DFT results

TaMo in P4/nmm (2 + 2 superlattice) was studied in GGA-PBEsol, where its ρλ product along [001] equals 7.810 10⁻¹⁶ Ω m².

Within GGA-PBEsol, NbHfB2 in R-3m (with the lattice vectors of HfNbC2) is found to have a D(E) averaged from about 0.2 eV below to about 0.2 eV above EF of 0.330 states/eV per atom, an average band velocity magnitude at EF of 7.082 10⁵ m/s, a polarization-averaged intraband plasma energy of 6.518 eV, a basal-plane Drude plasma energy ħω_p of 6.548 eV, a Drude plasma energy ħω_p along the c axis of 6.457 eV and a ρ0λ averaged over transport directions of 8.994 10⁻¹⁶ Ω m².

GaBP2 in P3m1 (+3.6% (0001) biaxial strain) was studied in GW (G0W0@LDA), where its theoretical band gap Eg equals 1.38 eV.

Within MACE-MPA-0 (machine-learned potential), TaZrCN in P4/mmm is found to have a modulus of rigidity (Hill average) of 156.5 GPa, a VRH Young's modulus of 400.8 GPa, a C11 of 536.9 GPa, a C12 of 242.9 GPa, a C13 of 161.9 GPa and a C33 of 534.8 GPa.

hcp rhenium was studied in optB88-vdW (remark: doubtful), where its average band velocity magnitude at EF equals 5.063 10⁵ m/s.

ordered Hf0.25Zr0.75C in Pm-3m was studied in PET-OMAD-S (machine-learned potential), where its modulus of rigidity (Hill average) equals 143.1 GPa, its VRH Young's modulus equals 354.5 GPa, its maximum zone-centre vibrational frequency of the computational cell equals 545.0 cm-1, its mixing enthalpy with respect to Fm-3m ZrC and Fm-3m HfC equals 3.131 meV/atom, its νH equals 0.238 and its longitudinal acoustic velocity (polycrystalline average) equals 7.113 km/s.

Within PET-OMAD-S (machine-learned potential), CaGaSnH in P3m1 is found to have a modulus of rigidity (Hill average) of 25.58 GPa, a VRH Young's modulus of 64.62 GPa, a C11 of 99.42 GPa, a C12 of 36.12 GPa, a C13 of 28.42 GPa and a C33 of 50.31 GPa.

In2SnNi3 in P-6m2 was studied in GGA-PBEsol, where its theoretical band gap Eg equals 0.00 eV.

Ti2AlCu in P4mm was studied in GGA-PBEsol, where its C33 equals 181.8 GPa, its C44 equals 102.8 GPa, its polarization-averaged intraband plasma energy equals 3.521 eV, its basal-plane Drude plasma energy ħω_p equals 3.753 eV, its Drude plasma energy ħω_p along the c axis equals 3.003 eV and its ρ0λ averaged over transport directions equals 11.90 10⁻¹⁶ Ω m².

rock-salt lithium chloride was studied in GGA-PBEsol (remark: without LO-TO splitting), where its highest optical phonon frequency at Γ equals 209 cm-1. Measurements on LiCl (Fm-3m) find a highest zone-centre phonon of 201 cm⁻¹ (film, far-infrared transmission).

epsilon-zirconium dihydride was studied in r²SCAN, where its volume equals 9.2 Å³/atom. Experiment gives ZrH2 (I4/mmm) a volume of 9.09 Å³/atom (diffraction).

Within GLLB-SC, ordered In0.25Al0.75P in P-43m (with the lattice vectors of InAl3As4) is found to have a theoretical smallest valence-to-conduction band gap at the same k-point of 2.863 eV.

A-lanthanum oxide (-2.4% (0001) biaxial strain) was studied in GGA-PBEsol (remark: without LO-TO splitting), where its highest optical phonon frequency at Γ equals 445 cm-1. In experiments on unstrained La2O3 (P-3m1), the highest zone-centre phonon is 408 cm⁻¹ (single crystal, Raman spectroscopy).

RuTiWTa in F-43m (with the lattice vectors of TaWMoRu) was studied in r²SCAN, where its bulk resistivity at room temperature equals 10.7 micro-ohm cm.

aluminum nitride in F-43m was studied in GGA-PBEsol, where its lattice constant a equals 4.378 Å, its density equals 3.245 g cm⁻³, its mean nearest-neighbour distance equals 1.896 Å and its mean interatomic distance between aluminum and its 4 nearest neighbouring atoms equals 1.896 Å. When it is measured, a = 4.37 Å (zincblende). When AlN (hexagonal, P63mc) is measured, the density is 3.28 g/cm³.

Within HSE06@PBE, MgNaAs in P4/nmm (+2% (001) biaxial strain) is found to have a theoretical band gap Eg of 1.67 eV.